Calculated properties

BaLa2O4 (Cmcm, no. 63)
functional: HSE
volume per atom: 18.3 Å³ per atom

Mo2PdPt7W2 (Pmm2, no. 25), (001) in-plane biaxial strain of +0.75%
functional: EAM (force field)
volume per atom: 15.9 Å³ per atom

CsKMg4Na2P4 (I4mm, no. 107)
functional: PET-OMAD-S (machine-learned potential)
elastic constant C44: 8.67 GPa
Poisson's ratio (Voigt–Reuss–Hill average): 0.254
vL (polycrystal): 4.255 km/s
transverse wave speed cT in a polycrystalline solid: 2.443 km/s
θD from elastic constants: 277.2 K

Fe2Se2Tl (I4/mmm, no. 139)
functional: r2SCAN-L
theoretical energy band gap: 0.00 eV

Al4Co5 (I4/mmm, no. 139), -4.5% biaxial strain in (001), no Poisson relaxation
functional: r²SCAN
theoretical energy band gap: 0.00 eV

CdCu2SnTe4 (I-42m, no. 121)
functional: r²SCAN
volume per atom: 30.3 Å³ per atom

C7H4NiO2S7 (C2/c, no. 15), external pressure of 2 GPa
functional: r2SCAN+D3(BJ)
volume per atom: 13.4 Å³ per atom
measured: C7H4NiO2S7 (C2/c) at ambient pressure: volume = 15.38 Å³/atom (diffraction)

Hf2S5Se3V2 (Pm, no. 6)
functional: HLE17
electronic density of states near the Fermi level (within about 0.4 eV): 0.412 states/eV per atom
spin polarization ratio near the Fermi energy: 64.96 %
maximum spin magnetic moment on a single atom: 1.788 Bohr magnetons

Cl5Hg2K (Immm, no. 71)
functional: vdW-DF-cx
remark: doubtful: it relaxed to a cell whose proportions differ from the given one's by over 8%
volume per atom: 24.9 Å³ per atom

FeGa3 (P42/mnm, no. 136), under +6.75% shear between [100] and [001]
functional: DFT-LDA
electron effective mass: 0.99 m₀

HgTe3Zn2 (P1, no. 1), +1.2% uniaxial strain parallel to [001]
functional: GGA-PBEsol
energy relative to the unstrained structure: 0.690 meV per atom
uniaxial stress σ (positive in tension): 0.687 GPa

Pt3Si4 (C2/m, no. 12)
functional: vdW-DF-cx
electronic density of states near the Fermi level (within about 0.2 eV): 0.341 states/eV per atom

Al6Ga2Mn (P-62c, no. 190)
functional: PET-OMat-S (machine-learned potential)
remark: doubtful: it relaxed to a cell whose proportions differ from the given one's by over 8%
bulk modulus B0: 70 GPa

Hf2Ni4Si4Zr (Immm, no. 71), +1% uniaxial strain parallel to [001]
functional: HSE
theoretical energy band gap: 0.00 eV

SbBPAs (R3m)
functional: RPA@r2SCAN
E_form: -0.02 eV per atom

CO2 (Cmce, no. 64)
functional: r2SCAN+rVV10
median energy of optical transitions: 9.976 eV

TaAg8 (I4/mmm)
functional: EAM (force field)
min. optical phonon freq. at Γ (imag. as negative): -33.93 1/cm

GePbSi (P-3m1, no. 164), (0001) in-plane biaxial strain of -1.2%
functional: GGA-PBEsol
volume per atom: 25.8 Å³ per atom

B3In3PSb5 (Pmm2, no. 25)
functional: PET-MAD-S 1.6 (machine-learned potential)
volume per atom: 21.7 Å³ per atom

Ag2BaGa3 (P6/mmm, no. 191)
functional: PET-OMAD-S (machine-learned potential)
bulk modulus B0: 61 GPa

Ba2HfO8Pb4 (I4/mmm, no. 139)
functional: HSE
volume per atom: 18.8 Å³ per atom

O2TeY2 (I4/mmm, no. 139), (110) in-plane biaxial strain of -1%
functional: PET-OMat-S (machine-learned potential)
energy relative to the unstrained structure: 1.788 meV per atom
mean biaxial stress (tension positive): -1.533 GPa

Al3As2B4P5 (Imm2, no. 44)
functional: r²SCAN
first-shell Al bond distance (max.): 2.377 Å

NiSi (C2/c)
functional: r²SCAN
volume per atom: 11.1 Å³ per atom
measured: NiSi (Pnma): volume = 12.09 Å³/atom (diffraction)